Computed values

Compound  Symmetry  System  Functional  Result  experimental value
Al4Co6TiTa  Pmm2, No. 25  -  PBE  unit-cell parameter a 2.948 Å; unit-cell parameter b 5.820 Å; unit-cell edge length c 8.739 Å; D_calc 7.645 g/cm³; average nearest-neighbour interatomic distance 2.521 Å  -
tavorite-type FeSO4F  C2/c, No. 15  -  PBE+U  unit-cell parameter a 7.366 Å; unit-cell parameter b 7.326 Å; unit-cell edge length c 7.433 Å; β angle of the conventional unit cell 119.5 deg  a = 7.365, b = 7.09, c = 7.368 Å (2 K, neutron powder diffraction, on the paper's own axes)
Ga4TeSeS2  P3m1  +1% uniaxial strain along [1-100]  PBE+D3(BJ)  unit-cell parameter a 3.802 Å; unit-cell edge length c 15.70 Å; D_calc 4.673 g/cm³; average nearest-neighbour interatomic distance 2.449 Å; shortest Se–X distance (X in the first shell) 2.484 Å; distance from Se to its farthest first-shell neighbor 2.491 Å  -
CoZn3Br8  -  2D form  r²SCAN  unit-cell parameter a 7.505 Å; average nearest-neighbour interatomic distance 2.606 Å; thickness between the outermost atoms 2.957 Å  -
MnHoB4  Pbam, No. 55  -  PBE  unit-cell parameter a 5.890 Å; unit-cell parameter b 11.39 Å; unit-cell edge length c 3.392 Å  -
CrBiO2F2  C2/c, No. 15  -  PBE+U  unit-cell parameter a 12.24 Å; unit-cell parameter b 4.987 Å; unit-cell edge length c 5.757 Å; β angle of the conventional unit cell 102.5 deg  -
polar orthorhombic hafnium oxide  Pca2_1, No. 29  -  PBE  unit-cell parameter a 5.294 Å; unit-cell parameter b 5.069 Å; unit-cell edge length c 5.101 Å; D_calc 10.21 g/cm³; average nearest-neighbour interatomic distance 2.074 Å  HfO2 (phase not stated): density = 10.108 g/cm³ (X-ray diffraction)
ordered Zr0.125Ti0.875Si  Pmmm, No. 47  -1% strain applied along the [100] axis  PBEsol  unit-cell parameter a 4.117 Å; unit-cell parameter b 7.352 Å; unit-cell edge length c 7.645 Å; D_calc 4.671 g/cm³; average nearest-neighbour interatomic distance 2.621 Å; shortest Si–X distance (X in the first shell) 2.590 Å  -
GaScO3  Cm, No. 8  -1.6% isotropic strain within the (010) plane  r²SCAN  unit-cell parameter a 11.64 Å; unit-cell parameter b 3.122 Å; unit-cell edge length c 6.306 Å; D_calc 4.922 g/cm³; average nearest-neighbour interatomic distance 1.928 Å; shortest Ga–X distance (X in the first shell) 1.857 Å  -
TaTiSiGe  Pmmm, No. 47  -1% isotropic strain within the (001) plane  r²SCAN  unit-cell parameter a 3.563 Å; unit-cell parameter b 4.601 Å; unit-cell edge length c 7.590 Å; D_calc 8.795 g/cm³; average nearest-neighbour interatomic distance 2.589 Å; shortest Ta–X distance (X in the first shell) 2.628 Å  -
Li3FeN2  Ibam  +1% uniaxial strain along [010]  PBEsol  unit-cell parameter a 4.750 Å; unit-cell parameter b 9.493 Å; unit-cell edge length c 4.609 Å; D_calc 3.346 g/cm³; average nearest-neighbour interatomic distance 1.978 Å; shortest N–X distance (X in the first shell) 1.891 Å  Li3FeN2 (Ibam): a = 4.872, b = 9.677, c = 4.792 Å (powder, X-ray diffraction, on the paper's own axes)
TiVO4  Cmmm  -0.5% uniaxial strain along [001]  PBEsol  unit-cell parameter a 6.451 Å; unit-cell parameter b 6.511 Å; unit-cell edge length c 2.860 Å; D_calc 4.500 g/cm³; average nearest-neighbour interatomic distance 1.916 Å; shortest V–X distance (X in the first shell) 1.906 Å  -
PdPBr  P2_12_12_1, No. 19  -1% isotropic strain within the (100) plane  PBE  unit-cell parameter a 5.809 Å; unit-cell parameter b 6.661 Å; unit-cell edge length c 6.681 Å; D_calc 5.582 g/cm³; average nearest-neighbour interatomic distance 2.329 Å; shortest Pd–X distance (X in the first shell) 2.320 Å  -
Sc2PbS4  Pnma  -  PBEsol  unit-cell parameter a 11.58 Å; unit-cell parameter b 3.728 Å; unit-cell edge length c 13.59 Å; D_calc 4.814 g/cm³; average nearest-neighbour interatomic distance 2.612 Å; shortest S–X distance (X in the first shell) 2.524 Å  a = 11.659, b = 3.753, c = 13.693 Å (diffraction, on the paper's own axes); Sc2PbS4 (orthorhombic): density = 4.711 g/cm³ (X-ray density)
Cu2SiO4  I4_1/amd, No. 141  -0.75% strain applied along the [001] axis  PBEsol  unit-cell parameter a 5.402 Å; unit-cell edge length c 10.07 Å; D_calc 4.952 g/cm³; average nearest-neighbour interatomic distance 1.728 Å; shortest O–X distance (X in the first shell) 1.648 Å; distance from O to its farthest first-shell neighbor 1.648 Å  -
ordered Mg0.5Zn0.5Cl2  C2/m, No. 12  +1.6% isotropic strain within the (100) plane  PBE+D3(BJ)  unit-cell parameter a 11.80 Å; unit-cell parameter b 3.647 Å; unit-cell edge length c 6.310 Å; D_calc 2.877 g/cm³; average nearest-neighbour interatomic distance 2.494 Å; shortest Cl–X distance (X in the first shell) 2.489 Å  -
NaCl-type lithium bromide  -  -  r²SCAN  unit-cell parameter a 5.457 Å; D_calc 3.550 g/cm³; average nearest-neighbour interatomic distance 2.728 Å; shortest Li–X distance (X in the first shell) 2.728 Å; distance from Li to its farthest first-shell neighbor 2.728 Å  a = 5.501 Å (300 K), density = 3464 kg/m³ (298 K)
Al4TiCo2  Cm, No. 8  -2.25% strain applied along the [001] axis  r²SCAN  unit-cell parameter a 9.228 Å; unit-cell parameter b 2.876 Å; unit-cell edge length c 6.973 Å; D_calc 4.920 g/cm³; average nearest-neighbour interatomic distance 2.485 Å; shortest Co–X distance (X in the first shell) 2.435 Å  -
hafnium tetrachloride  P2/c, No. 13  -  PBE+D3(BJ)  unit-cell parameter a 6.310 Å; unit-cell parameter b 7.385 Å; unit-cell edge length c 6.176 Å; D_calc 3.900 g/cm³; average nearest-neighbour interatomic distance 2.376 Å; β angle of the conventional unit cell 108.6 deg  a = 6.327, b = 7.377, c = 6.2 Å (diffraction, on the paper's own axes), density = 3.9 g/cm³
WNbSe3Te  P3m1, No. 156  -1% isotropic strain within the (0001) plane  rev-vdW-DF2  unit-cell parameter a 3.401 Å; unit-cell edge length c 13.16 Å; D_calc 8.074 g/cm³; average nearest-neighbour interatomic distance 2.604 Å; shortest Te–X distance (X in the first shell) 2.728 Å; distance from Te to its farthest first-shell neighbor 2.728 Å  -
ordered GaP0.2As0.8  I-4, No. 82  -  PBE  unit-cell parameter a 9.008 Å; unit-cell edge length c 5.698 Å; D_calc 4.879 g/cm³; average nearest-neighbour interatomic distance 2.441 Å; shortest As–X distance (X in the first shell) 2.480 Å; distance from As to its farthest first-shell neighbor 2.488 Å  -
ordered Ge0.5Si0.5O2  Cmmm, No. 65  -1.2% strain applied along the [100] axis  PBE  unit-cell parameter a 6.053 Å; unit-cell parameter b 6.192 Å; unit-cell edge length c 2.813 Å; D_calc 5.188 g/cm³; average nearest-neighbour interatomic distance 1.814 Å; shortest O–X distance (X in the first shell) 1.796 Å  -
θ-alumina  C2/m, No. 12  +0.5% strain applied along the [010] axis  PBE  unit-cell parameter a 11.91 Å; unit-cell parameter b 2.956 Å; unit-cell edge length c 5.673 Å; D_calc 3.497 g/cm³; average nearest-neighbour interatomic distance 1.804 Å; shortest Al–X distance (X in the first shell) 1.771 Å  Al2O3 (C2/m): a = 11.854, b = 2.904, c = 5.622 Å (neutron powder diffraction, on the paper's own axes); unstrained Al2O3 (θ, C2/m): density = 3600 kg/m³, or 3.6 g/cm³ (approximate value)
germanium dioxide  Cc, No. 9  -0.75% isotropic strain within the (001) plane  PBE  unit-cell parameter a 5.159 Å; unit-cell parameter b 8.965 Å; unit-cell edge length c 8.670 Å; D_calc 3.467 g/cm³; average nearest-neighbour interatomic distance 1.760 Å; shortest Ge–X distance (X in the first shell) 1.755 Å  unstrained GeO2 (α, tetragonal, P42/mnm): density = 6.239 g/cm³ (293 K)